{"formula": "sulvanite Cu3VS4", "sg": "No. 215", "xc": "PBE0", "volume per atom [A^3/atom]": 20.3, "experiment": "volume = 19.59 Å³/atom (diffraction)"}
{"formula": "rock-salt NbC", "sg": "Fm-3m", "xc": "r2SCAN+D4", "net magnetic moment μ [μ_B/atom]": 0.00}
{"formula": "BaTm2ZnO5", "sg": "No. 62", "xc": "HSE", "E_f [eV atom⁻¹]": -3.03}
{"formula": "θ-Fe4Al13", "sg": "No. 12", "xc": "r2SCAN+D4", "longitudinal sound velocity [km s⁻¹]": 7.46, "v_T [km s⁻¹]": 4.51, "T_D [K]": 613}
{"formula": "Sr(OH)2", "sg": "No. 62", "case": "on the r2SCAN structure", "xc": "RPA", "cohesive energy [eV atom⁻¹]": 4.20}
{"formula": "rock-salt TmTe", "sg": "Fm-3m", "case": "4f electrons in the valence", "xc": "HSE", "remark": "in its own antiferromagnetic order", "net magnetic moment μ [μ_B/atom]": 0.00}
{"formula": "zircon-type YbVO4", "xc": "BLYP", "net magnetic moment μ [μ_B/atom]": 0.17}
{"formula": "alpha-V2O5", "sg": "No. 59", "xc": "GGA-PBE", "volume per atom [A^3/atom]": 14.4, "experiment": "volume = 12.91 Å³/atom (diffraction)"}
{"formula": "Nowotny–Juza LiCdP", "case": "on the r2SCAN structure", "xc": "PBE0", "calculated electronic band gap [eV]": 2.00, "experiment": "band gap = 1.3 eV (half-Heusler)"}
{"formula": "BaSO4", "sg": "No. 62", "xc": "GGA-PBEsol", "C33 [GPa]": 107, "C44 [GPa]": 2.0, "C66 [GPa]": 21.0}
{"formula": "B1 RbBr", "xc": "optB88-vdW", "longitudinal sound velocity [km s⁻¹]": 2.72, "v_T [km s⁻¹]": 1.46, "T_D [K]": 131, "experiment": "longitudinal speed of sound = 2.587 km/s (NaCl structure, polycrystal, derived from elastic constants and density, VRH average), transverse speed of sound = 1.37 km/s (B1, polycrystal), Debye temperature = 130 K (298 K, from elastic constants)"}
{"formula": "wurtzite ZnO", "sg": "No. 186", "case": "on the r2SCAN structure", "xc": "LC-ωPBE", "calculated E_g^dir [eV]": 7.74, "experiment": "band gap = 3.3 eV (adamantine, 300 K)"}